{"compound": "trigonal barium cadmium antimonide (BaCd2Sb2)", "space_group": "P-3m1, trigonal", "method": "DFT (PBEsol)", "shear modulus (Hill average) [GPa]": 15.88, "Young's modulus (Hill average) [GPa]": 42.25, "elastic constant C11 [GPa]": 78.16, "elastic constant C12 [GPa]": 26.46, "elastic constant C13 [GPa]": 25.70, "elastic constant C33 [GPa]": 63.08}
{"compound": "trigonal MgZnSSe", "space_group": "P3m1, trigonal", "method": "DFT (LDA)", "shear modulus (Hill average) [GPa]": 22.69, "Young's modulus (Hill average) [GPa]": 60.96, "elastic constant C11 [GPa]": 95.91, "elastic constant C12 [GPa]": 49.82, "elastic constant C13 [GPa]": 43.45}
{"compound": "tetragonal strontium lead fluoride (SrPbF4)", "space_group": "P4/mmm, tetragonal", "method": "PET-OMAD-S (machine-learned potential)", "shear modulus (Hill average) [GPa]": 24.97, "Young's modulus (Hill average) [GPa]": 67.38, "highest zone-centre vibration of the computed cell [cm⁻¹]": 329.3, "Poisson's ratio (Hill average)": 0.349, "longitudinal speed of sound in a polycrystal [km/s]": 4.163, "transverse speed of sound in a polycrystal [km/s]": 2.005}
{"compound": "TlYS2", "space_group": "R-3m", "method": "DFT (PBEsol)", "shear modulus (Hill average) [GPa]": 29.40, "Young's modulus (Hill average) [GPa]": 74.11, "elastic constant C11 [GPa]": 92.39, "elastic constant C12 [GPa]": 26.60, "elastic constant C13 [GPa]": 33.90}
{"compound": "cubic Mg2Ge", "method": "PET-OMAD-S (machine-learned potential)", "shear modulus (Hill average) [GPa]": 35.30, "Young's modulus (Hill average) [GPa]": 85.24, "elastic constant C11 [GPa]": 95.55, "elastic constant C12 [GPa]": 25.04, "elastic constant C44 [GPa]": 35.34, "Poisson's ratio (Hill average)": 0.207, "lab value": "shear modulus 46.8 GPa (Voigt average from measured stiffnesses), C11 117.9 GPa, C12 23 GPa, C44 46.5 GPa (sound velocities)"}
{"compound": "rock-salt RbF", "space_group": "Fm-3m", "method": "DFT (PBEsol)", "shear modulus (Hill average) [GPa]": 14.46, "Young's modulus (Hill average) [GPa]": 37.20, "elastic constant C11 [GPa]": 59.85, "elastic constant C12 [GPa]": 13.62, "elastic constant C44 [GPa]": 10.46, "lab value": "shear modulus 12.7 GPa, Young's modulus 33.35 GPa (NaCl structure, polycrystal, 298 K, Voigt-Reuss-Hill average of single-crystal constants, from single-crystal elastic constants), C11 55.25 GPa (300 K), C12 12.5 GPa (rock salt, single crystal), C44 9.25 GPa (300 K)"}
{"compound": "tetragonal intermetallic YTiGa", "space_group": "P4/nmm, tetragonal", "method": "DFT (r2SCAN)", "shear modulus (Hill average) [GPa]": 43.49, "Young's modulus (Hill average) [GPa]": 110.0, "elastic constant C11 [GPa]": 122.1, "elastic constant C12 [GPa]": 72.77, "elastic constant C13 [GPa]": 46.22, "elastic constant C33 [GPa]": 128.6}
{"compound": "cubic potassium sodium hydride (K3NaH4)", "space_group": "Pm-3m, cubic", "method": "DFT (PBEsol)", "shear modulus (Hill average) [GPa]": 12.37, "Young's modulus (Hill average) [GPa]": 29.68, "highest zone-centre vibration of the computed cell [cm⁻¹]": 712.1, "Poisson's ratio (Hill average)": 0.200, "longitudinal speed of sound in a polycrystal [km/s]": 4.713, "transverse speed of sound in a polycrystal [km/s]": 2.887}
{"compound": "half-Heusler HfNiSi", "method": "PET-OMAD-S (machine-learned potential)", "shear modulus (Hill average) [GPa]": 83.21, "Young's modulus (Hill average) [GPa]": 212.2, "elastic constant C11 [GPa]": 277.2, "elastic constant C12 [GPa]": 97.27, "elastic constant C44 [GPa]": 78.97, "Poisson's ratio (Hill average)": 0.275}
{"compound": "hafnon (HfSiO4)", "method": "PET-OMAD-S (machine-learned potential)", "shear modulus (Hill average) [GPa]": 107.6, "Young's modulus (Hill average) [GPa]": 278.0, "elastic constant C11 [GPa]": 418.2, "elastic constant C12 [GPa]": 63.48, "elastic constant C13 [GPa]": 147.3, "elastic constant C33 [GPa]": 471.8, "lab value": "Young's modulus 297 GPa (powder, nanoindentation)"}
{"compound": "Cu3Au-type PtCu3", "method": "DFT (PBEsol)", "shear modulus (Hill average) [GPa]": 62.14, "Young's modulus (Hill average) [GPa]": 168.7, "elastic constant C11 [GPa]": 243.7, "elastic constant C12 [GPa]": 173.7, "elastic constant C44 [GPa]": 91.20, "Poisson's ratio (Hill average)": 0.357}
{"compound": "ScInN2", "space_group": "R3m", "method": "PET-OMat-S (machine-learned potential)", "shear modulus (Hill average) [GPa]": 47.65, "Young's modulus (Hill average) [GPa]": 127.1, "elastic constant C11 [GPa]": 212.2, "elastic constant C12 [GPa]": 97.19, "elastic constant C13 [GPa]": 78.37, "elastic constant C33 [GPa]": 213.6}
{"compound": "tetragonal intermetallic TiRhCoAl", "space_group": "P4mm, tetragonal", "method": "PET-OMat-S (machine-learned potential)", "shear modulus (Hill average) [GPa]": 68.00, "Young's modulus (Hill average) [GPa]": 180.2, "elastic constant C11 [GPa]": 239.2, "elastic constant C12 [GPa]": 134.7, "elastic constant C13 [GPa]": 144.7, "elastic constant C33 [GPa]": 216.3}
{"compound": "hexagonal scandium boride (ScB2)", "space_group": "P6/mmm, hexagonal", "system": "on the lattice of YB2", "method": "PET-OMAD-S (machine-learned potential)", "shear modulus (Hill average) [GPa]": 116.5, "Young's modulus (Hill average) [GPa]": 242.7, "elastic constant C11 [GPa]": 306.1, "elastic constant C12 [GPa]": 5.70, "elastic constant C13 [GPa]": -2.55, "elastic constant C33 [GPa]": 199.5, "lab value": "unstrained ScB2 (P6/mmm): Young's modulus 480 GPa (experiment quoted from Levchenko et al.)"}
{"compound": "MgCdTe2", "space_group": "P-4m2", "method": "PET-OMAD-S (machine-learned potential)", "shear modulus (Hill average) [GPa]": 11.12, "Young's modulus (Hill average) [GPa]": 30.37, "elastic constant C11 [GPa]": 56.33, "elastic constant C12 [GPa]": 23.96, "elastic constant C13 [GPa]": 33.21, "elastic constant C33 [GPa]": 45.75}
{"compound": "1T-SnS2", "system": "-1.5% uniaxial strain along [1-100]", "method": "PBE+D3(BJ)", "shear modulus (Hill average) [GPa]": 23.29, "Young's modulus (Hill average) [GPa]": 57.71, "energy relative to the unstrained cell [meV/atom]": 1.921, "uniaxial stress, positive in tension [GPa]": -1.662, "Poisson's ratio (Hill average)": 0.239}
{"compound": "zinc-blende AlSb", "method": "DFT (PBEsol)", "shear modulus (Hill average) [GPa]": 29.17, "Young's modulus (Hill average) [GPa]": 74.08, "elastic constant C11 [GPa]": 80.71, "elastic constant C12 [GPa]": 40.14, "elastic constant C44 [GPa]": 37.21, "lab value": "shear modulus 31.9 GPa, Young's modulus 83 GPa (polycrystal, 298 K), C11 89.4 GPa (ZnS type, single crystal, adiabatic), C12 44.27 GPa (single crystal, 300 K), C44 41.6 GPa (300 K)"}
{"compound": "cubic aluminum gallium phosphide (Al3GaP4)", "space_group": "P-43m, cubic", "method": "PET-OMAD-S (machine-learned potential)", "shear modulus (Hill average) [GPa]": 43.29, "Young's modulus (Hill average) [GPa]": 110.4, "highest zone-centre vibration of the computed cell [cm⁻¹]": 429.6, "energy of mixing from GaP and AlP in the F-43m structure [meV/atom]": 2.882, "Poisson's ratio (Hill average)": 0.275, "Vickers hardness (empirical estimate) [GPa]": 6.537}
{"compound": "tetragonal TiSiSe", "space_group": "P4/nmm, tetragonal", "method": "DFT (LDA)", "shear modulus (Hill average) [GPa]": 98.23, "Young's modulus (Hill average) [GPa]": 237.1, "elastic constant C11 [GPa]": 264.1, "elastic constant C12 [GPa]": 90.75, "elastic constant C13 [GPa]": 77.63, "elastic constant C33 [GPa]": 203.9}
{"compound": "trigonal AlBAs2", "space_group": "P3m1, trigonal", "method": "DFT (PBEsol)", "shear modulus (Hill average) [GPa]": 59.57, "Young's modulus (Hill average) [GPa]": 146.6, "elastic constant C11 [GPa]": 168.6, "elastic constant C12 [GPa]": 44.30, "elastic constant C13 [GPa]": 38.69}
{"compound": "tetragonal calcium antimonide (Ca2Sb)", "space_group": "I4/mmm, tetragonal", "method": "DFT (PBEsol)", "shear modulus (Hill average) [GPa]": 27.97, "Young's modulus (Hill average) [GPa]": 67.24, "elastic constant C11 [GPa]": 66.56, "elastic constant C12 [GPa]": 18.34, "elastic constant C13 [GPa]": 19.22, "elastic constant C33 [GPa]": 96.97}
{"compound": "IrRhAl2", "space_group": "P4/mmm", "method": "DFT (PBEsol)", "shear modulus (Hill average) [GPa]": 103.5, "Young's modulus (Hill average) [GPa]": 270.0, "highest zone-centre vibration of the computed cell [cm⁻¹]": 350.3, "energy of mixing from IrAl and RhAl in the Pm-3m structure [meV/atom]": -3.084, "Poisson's ratio (Hill average)": 0.304, "longitudinal speed of sound in a polycrystal [km/s]": 5.797}
{"compound": "cubic intermetallic MoNiAl2", "space_group": "Fm-3m, cubic", "method": "PET-OMAD-S (machine-learned potential)", "shear modulus (Hill average) [GPa]": 49.33, "Young's modulus (Hill average) [GPa]": 134.2, "elastic constant C11 [GPa]": 204.4, "elastic constant C12 [GPa]": 138.9, "elastic constant C44 [GPa]": 64.92, "Poisson's ratio (Hill average)": 0.361}
{"compound": "B2 TiOs", "space_group": "Pm-3m, cubic", "method": "PET-MAD-S 1.6 (machine-learned potential)", "shear modulus (Hill average) [GPa]": 97.55, "Young's modulus (Hill average) [GPa]": 253.6, "elastic constant C11 [GPa]": 403.8, "elastic constant C12 [GPa]": 115.0, "elastic constant C44 [GPa]": 74.67, "Poisson's ratio (Hill average)": 0.300}